DFT results

α-GaN (under biaxial strain of -2.25% in the (0001) plane, other dimensions fixed) was studied in DFT-PBE, where its computed band gap equals 2.15 eV. As measured, unstrained GaN (P63mc) has a band gap of 3.39 eV (bulk).
rocksalt SrS (+1.2% [111] uniaxial strain) was studied in HSE06@PBE, where its computed band gap equals 3.47 eV. Experiment gives unstrained SrS (face-centred cubic, Fm-3m) a band gap of 4.3 eV.
Ga2BP3 (space group P3m1) was studied in HSE06@PBE, where its computed band gap equals 1.64 eV.
Al2AsSb (space group P-4m2) (+2% biaxial strain in the (001) plane, other dimensions held) was studied in DFT-PBEsol, where its computed band gap equals 0.61 eV.
Within DFT-r2SCAN, Ti2NbCN2 (space group I4mm, #107) (keeping the Ti2VCN2 lattice) is found to have a computed band gap of 0.00 eV.
TiAgCu2 (space group I-4m2, #119) (keeping the TiAgAl2 lattice) was studied in DFT-PBE, where its computed band gap equals 0.00 eV.
Within DFT-PBEsol, LuH2 (space group Fm-3m, #225) (keeping the ScH2 lattice) is found to have a computed band gap of 0.00 eV. Experiment gives unstrained LuH2 (cubic fluorite, Fm-3m) a band gap of 0 eV (metallic, no gap).
Within rSCAN, ZrSiC2 (space group P3m1, #156) is found to have a computed band gap of 1.11 eV.
In2AlP3 (space group I-4m2) was studied in GW (G0W0@PBEsol), where its computed band gap equals 1.99 eV.
tetragonal PbTiO3 (space group P4mm) (-2% biaxial strain in the (001) plane) was studied in DFT-HSE06, where its computed band gap equals 3.00 eV.
ZrO2 (space group P42/nmc) was studied in HSE06@PBE, where its computed band gap equals 6.09 eV. When it is measured, the band gap is 5.8 eV (tetragonal).
CuAu-ordered GaAlAs2 (space group P-4m2) (-1.2% uniaxial strain along [001]) was studied in PBE+D3(BJ), where its computed band gap equals 1.03 eV.